DFT results

| Crystal | Space group | System | expt. | Method | Remark | Result |
|---|---|---|---|---|---|---|
| TiNb2Mn3 | P4/mmm, No. 123 | (1 1 0) facet, 4.2 Å film | - | PET-OMat-S (machine-learned potential) | - | surface energy 2.18 J/m2 |
| Cu6InO8 | Fm-3m | Cd substituting for In, 1 in 4 | - | DFT (LDA) | doubtful: it includes the strain energy of another functional's geometry | substitution energy 2.38 eV |
| MoIrSi | Pnma, No. 62 | - | - | HISS | - | density of states within about 0.4 eV of the Fermi level 0.308 states/eV per atom |
| Mg2Sc3Ag | P4/mmm, No. 123 | - | - | optB88-vdW | - | density of states within about 0.4 eV of the Fermi level 1.093 states/eV per atom |
| Co9Se8 | I4/mmm, No. 139 | Co_i (q = 0) defect, 34-atom cell, Co-rich | - | PET-OMat-S (machine-learned potential) | - | formation energy 1.17 eV |
| TiCuAgF8 | P3m1, No. 156 | - | - | mBEEF | - | density of states within about 0.4 eV of the Fermi level 0.112 states/eV per atom; spin polarisation near the Fermi level -46.41 %; largest spin moment on one atom 0.815 μB |
| PdCd | - | (110) film, about 11 Å thick, with Zn for the outermost Cd | - | DFT (PBEsol) | - | work function 4.32 eV |
| Sc2S | P4/nmm, No. 129 | (1 1 0) facet, 10.2 Å film | - | DFT (PBEsol) | - | work function 3.10 eV |
| Ba4CaSn3O12 | Im-3m, No. 229 | Va_Sn (q = 0) defect, 40-atom cell, from the pure elements | - | hybrid DFT (HSE06) | doubtful: it includes the strain energy of another functional's geometry | formation energy 14.79 eV |
| Mo3VS5Se3 | P3m1 | neutral S vacancy (site 2 of 5), 36-atom cell | - | rVV10 | - | density of states within about 0.4 eV of the Fermi level 0.224 states/eV per atom; spin polarisation near the Fermi level -20.28 %; net spin moment of the cell 2.708 μB; largest spin moment on one atom 0.809 μB |
| CaMgGa2 | Fm-3m | Zn substituting for Mg, 1 in 8 | - | DFT (LDA) | - | calculated gap between filled and empty levels 0.000 eV |
| CrFe5Ni6 | C2/m, No. 12 | (1 0 0) facet, 6.1 Å film | - | BEEF-vdW | doubtful | magnetic moment 1.10 μB/atom |
| Mg2ZnV2O8 | C2/m, No. 12 | - | - | SOGGA11 | - | volume 11.7 Å³/atom |
| HfWSi | Pnma, No. 62 | Co_Si defect, 1 in 8 | - | DFT (r2SCAN) | - | density of states within about 0.4 eV of the Fermi level 0.438 states/eV per atom |
| ScRhCu2 | I4/mmm, No. 139 | - | - | DFT (LDA) | - | volume 13.2 Å³/atom |
| Sc5Pd4Zn | P4/mmm, No. 123 | - | - | PET-MAD-S 1.6 (machine-learned potential) | - | volume 18.0 Å³/atom |
| lanthanum niobate (LaNbO4) | I41/a, No. 88 | - | - | DFT (r2SCAN) | doubtful: the cell is unstable against strain in DFT | elastic constant C11 195.6 GPa; elastic constant C12 121.7 GPa; elastic constant C13 72.81 GPa; elastic constant C33 166.3 GPa; elastic constant C44 36.63 GPa |
| Zr4NiBi2 | I4/mcm, No. 140 | (1 0 1) facet, 11.5 Å film | - | r²SCAN+rVV10 | - | density of states within about 0.2 eV of the Fermi level 0.884 states/eV per atom |
| Al5Ge | Cmmm, No. 65 | B_i (q = 0) defect, 36-atom cell, Ge-rich | - | DFT (LDA) | doubtful: it includes the strain energy of another functional's geometry | formation energy 0.85 eV |
| Mg2OS | Pmmn, No. 59 | Mg_i (q = 0) defect, 32-atom cell | - | LAK | doubtful: the moment doesn't fit the electron count, so bands are partly filled on this k-mesh | net spin moment of the cell 1.04 μB; largest spin moment on one atom 0.135 μB |
| TaV5W4 | P4/mmm, No. 123 | - | - | EV93 | - | calculated band gap 0.00 eV |
| orthorhombic tungsten diphosphide | - | Ca_W defect, 1 in 12 | - | DFT (PBEsol) | - | density of states within about 0.4 eV of the Fermi level 0.238 states/eV per atom |
| Pt5PdCo6 | Immm, No. 71 | - | - | EAM (force field) | - | elastic Debye temperature 297.2 K |
| MgZn2O3 | P-3m1, No. 164 | Mn_Zn defect (site 2 of 2), 1 in 16 | MgZn2O3 (alloy, P63mc): band gap = 3.99 eV (film, optical transmission) | r²SCAN+rVV10 | - | calculated widest gap near the Fermi level 0.859 eV; calculated gap between filled and empty levels 0.543 eV |